Calculated properties

Task: estimate the DFT-LDA result for ordered HfPtS3Te0.5Se0.5 [P1].
Answer: calculated minimum direct band gap 0.577 eV

Task: estimate the HSE03 result for Nb3Ru4Sn [R-3m] (remark: doubtful: the average over energy may be far from the value at the Fermi level itself, and can even change the other way).
Answer: N(E) within ~0.2 eV of EF 0.943 states/eV per atom

Task: estimate the DFT (PBEsol) result for K4Ag3AuZr2S8 [C2] (+0.8% uniaxial strain along [001]).
Answer: V/N 25 Å^3/atom

Q: What does DFT (PBEsol) give for MnFePtNi [Pmmm]?
A: The V/N is 12 Å^3/atom.

Q: What does HSE06 hybrid DFT give for GaAlNSb [P2/m]?
A: The calculated Eg is 0.0 eV.

Q: What does TASK give for Mn3CoNi4 [P4/mmm] (-3% biaxial strain in the (001) plane)?
A: The magnetic moment is 1.9 μB per atom.

Q: What does r2SCAN+rVV10 give for Sn2TiSe3Te3 [P3m1]?
A: The V/N is 28 Å^3/atom.

Q: What does HSE06 hybrid DFT give for ordered Ba0.5Sr0.5HBr2 [P1] (P1 order with 50% unlike pairs)?
A: The calculated Eg is 5.8 eV.

Q: What does r2SCAN meta-GGA give for Ba2BiNbO6 [C2/m]?
A: The calculated minimum direct band gap is 2.433 eV.
In experiments on Ba2BiNbO6 (double perovskite, R-3), the smallest direct gap is 3.24 eV (film, UV-vis transmission and reflection).

Task: estimate the DFT (PBEsol) result for wurtzite CuH (-2.4% biaxial strain in the (0001) plane).
Answer: calculated Eg 0.2 eV

Task: estimate the DFT-LDA result for a nanosheet of ordered GeSe0.5Te0.5 (+3% uniaxial strain along a shortest lattice vector).
Answer: calculated Eg 0.4 eV

Task: estimate the PET-OMat-S (machine-learned potential) result for Mn4Co3Ni [P4/mmm].
Answer: V/N 12 Å^3/atom

Q: What does r2SCAN meta-GGA give for LaBi2 [P4/nmm] (remark: doubtful: it includes the strain energy of another functional's geometry)?
A: The formation energy per atom is -0.8 eV atom⁻¹.

Task: estimate the r2SCAN meta-GGA result for Sc4AsS4 [C2/m] (+4.5% uniaxial strain along [100], other dimensions held).
Answer: N(E) within ~0.2 eV of EF 0.288 states/eV per atom, elastic strain energy 15.20 meV per atom and stress along the uniaxial loading direction (positive for tension) 5.104 GPa

Task: estimate the r2SCAN+D3(BJ) result for C4Br4S3 [P-1] (on the lattice of C4Cl4S3).
Answer: lowest ω_opt(Γ) (< 0 if imaginary) 34.28 cm⁻¹

Q: What does MACE-MPA-0 (machine-learned potential) give for Ir3Ni3Cd2 [Pmmm]?
A: The V/N is 14 Å^3/atom.

Q: What does r2SCAN+D3(BJ) give for FeV2S6 [C2/m] (remark: doubtful: it includes the strain energy of another functional's geometry)?
A: The formation energy per atom is -0.9 eV atom⁻¹.

Q: What does r2SCAN meta-GGA give for TiBi2FeO6 [R-3] (-3% biaxial strain in the (0001) plane)?
A: The largest single-site spin moment (m_max) is 3.645 μB, the elastic strain energy is 23.19 meV per atom and the mean biaxial stress (tension positive) is -9.726 GPa.

Task: estimate the r2SCAN meta-GGA result for Ta5Ag3 [C2/m] (+0.8% biaxial strain in the (010) plane).
Answer: N(E) within ~0.2 eV of EF 0.807 states/eV per atom, elastic strain energy 1.964 meV per atom and mean biaxial stress (tension positive) 2.138 GPa

Q: What does r2SCAN meta-GGA give for Ge2SnS2Te [P-3m1]?
A: The V/N is 23 Å^3/atom.

Q: What does HSEsol give for MoCr4Al [F-43m]?
A: The VRH Poisson's ratio is 0.314, the speed of sound (longitudinal, polycrystalline) is 7.502 km s⁻¹, the polycrystalline transverse sound velocity is 3.906 km s⁻¹ and the Debye temperature from elastic constants is 565.8 K.

Q: What does HSE06 hybrid DFT give for HfZr3O8 [I-42m] (+1.5% biaxial strain in the (100) plane, other dimensions held)?
A: The optical reflectivity at a wavelength of 589 nm is 13.59 %, the 589 nm refractive index is 2.167, the k at 589 nm is 0.000 and the 193 nm refractive index is 2.956.

Task: estimate the MACE-MPA-0 (machine-learned potential) result for Zr3TiSb4 [P-6m2] (P-6m2 order with 0% unlike pairs).
Answer: energy per atom referenced to the P3m1 atomic arrangement 2.004 meV per atom

Task: estimate the PET-OMAD-S+D3(BJ) (machine-learned potential) result for RbMg4As3 [P4/mmm].
Answer: G_VRH 22.28 GPa, E_VRH 54.40 GPa, elastic stiffness coefficient c11 86.16 GPa, elastic stiffness coefficient c12 19.99 GPa, elastic stiffness coefficient c13 12.86 GPa and elastic stiffness coefficient c33 44.89 GPa

Task: estimate the DFT (PBEsol) result for AgIn [Pm-3m].
Answer: formation energy per atom 0.0 eV atom⁻¹

Q: What does OFR2 give for MgSc2Ir [P4/mmm] (+1% biaxial strain in the (110) plane, other dimensions held)?
A: The N(E) within ~0.2 eV of EF is 0.585 states/eV per atom, the average Fermi velocity is 3.980 10⁵ m/s, the elastic strain energy is 1.809 meV per atom and the mean biaxial stress (tension positive) is 1.594 GPa.

Task: estimate the r2SCAN meta-GGA result for RbHg2ScTe4 [I222] (+1.5% shear strain between [010] and [100]).
Answer: harmonic mean of the directional hole effective masses 1.559 mₑ, elastic strain energy 0.308 meV per atom and stress in shear 0.167 GPa

Q: What does DFT (PBEsol) give for Ga5Sb3Se3 [Pmm2] (remark: doubtful: the gap is so narrow that the bands may be crossed or inverted)?
A: The calculated minimum direct band gap is 0.042 eV.

Q: What does PET-OMAD-S (machine-learned potential) give for NaLi2LaBi2 [P-3m1]?
A: The V/N is 25 Å^3/atom.

Task: estimate the r2SCAN meta-GGA result for Ti2Cr [I4/mmm] (-1.5% biaxial strain in the (001) plane).
Answer: V/N 15 Å^3/atom

Task: estimate the MS0 result for Ag6AsPSe8 [Pm] (remark: doubtful: it includes the strain energy of another functional's geometry).
Answer: formation energy per atom -0.1 eV atom⁻¹

Task: estimate the DFT (PBEsol) result for SrAuSn2 [Cmcm].
Answer: V/N 27 Å^3/atom